Crystal; Space group; System; expt.; Theory; Remark; Volume per atom [Å³ per atom]
SrMg5; F-43m; -; -; PBEsol; -; 26.8
monoclinic Na2Ga2O2SSe; Pm; -; -; PBEsol; -; 19.1
trigonal GaAl2Sb3; P3m1; P = 8 GPa; -; PET-OMAD-S (machine-learned potential); -; 25.6
tetragonal TiTa2Cr; P4/mmm; -; -; HSE06; -; 16.2
Ge4S3Se; I4/mmm; -; -; r2SCAN; -; 20.3
Mn2OsSi; Pmmm; -; -; OFR2; doubtful; 12.1
monoclinic SnGe; Cm; -; -; r2SCAN; -; 28.7
tetragonal MgTi2Rh; P4mm; P = 6 GPa; -; r2SCAN; -; 15.7
triclinic Ag2Au3Sn; P1; -; -; PBEsol; -; 17.7
tetragonal Ga2AlP3; I-4m2; -; -; GFN1-xTB (tight binding); -; 22.1
tetragonal Ba2TaO4; I4/mmm; -; -; HSE06; -; 16.0
InGa4Sb5; R3m; at 3 GPa; -; r2SCAN; -; 28.6
tetragonal NiPdZn2As2; P-4m2; -; -; r2SCAN; -; 16.1
CaIr2C2; Fddd; -; -; optB88-vdW; -; 14.3
tetragonal BaMgSiSn2; I-4m2; -; -; PBEsol; -; 27.7
InPS3Se; P1; -3% uniaxial strain along [001]; -; N12; -; 25.5
trigonal In5GaP5As; P3m1; biaxially strained by +1% in the (11-20) plane; -; r²SCAN+SOC; -; 25.6
tetragonal Y3ZnIn2; P4/mmm; -; -; r2SCAN; -; 25.1
orthorhombic Sb2S3; -; biaxially strained by +3% in the (001) plane; unstrained Sb2S3 (Pnma): volume = 24.30 Å³/atom (diffraction); r²SCAN+D3(BJ); -; 25.5
tetragonal Ti4TaPd3; P4/mmm; -; -; HSE06; -; 16.0
rhombohedral Ba2ZnGe; R3m; -; -; optB86b-vdW; -; 36.7
Al7As5Sb2; R3m; at 3 GPa; -; PET-OMat-S (machine-learned potential); -; 24.2
tetragonal TiPt6Pd; P4/mmm; P = 5 GPa; -; EAM (force field); -; 14.9
tetragonal ScRuGa5; P4/mmm; -; -; HSE06; -; 17.0
tetragonal Pt3In; I4/mmm; -; Pt3In (Pm-3m): volume = 15.86 Å³/atom (diffraction); MACE-MPA-0 (machine-learned potential); -; 16.6
trigonal Hf2SnSe4Te2; P3m1; -; -; rVV10; -; 28.4
trigonal TiSnPtS6; P3m1; -; -; HSE06+D3(BJ); -; 19.1
RbRhS2; R3m; -; -; vdW-DF2; -; 23.5
rhombohedral AlB4N4P; R3m; -; -; PET-MAD-S 1.6 (machine-learned potential); -; 7.9
NiCu2; I4/mmm; -1.6% uniaxial strain along [110]; -; r2SCAN; -; 11.0
monoclinic SrPb5Se6; C2/m; -; -; r²SCAN0; -; 29.5
tetragonal HgAt2; P42/nmc; -; -; rVV10; -; 44.1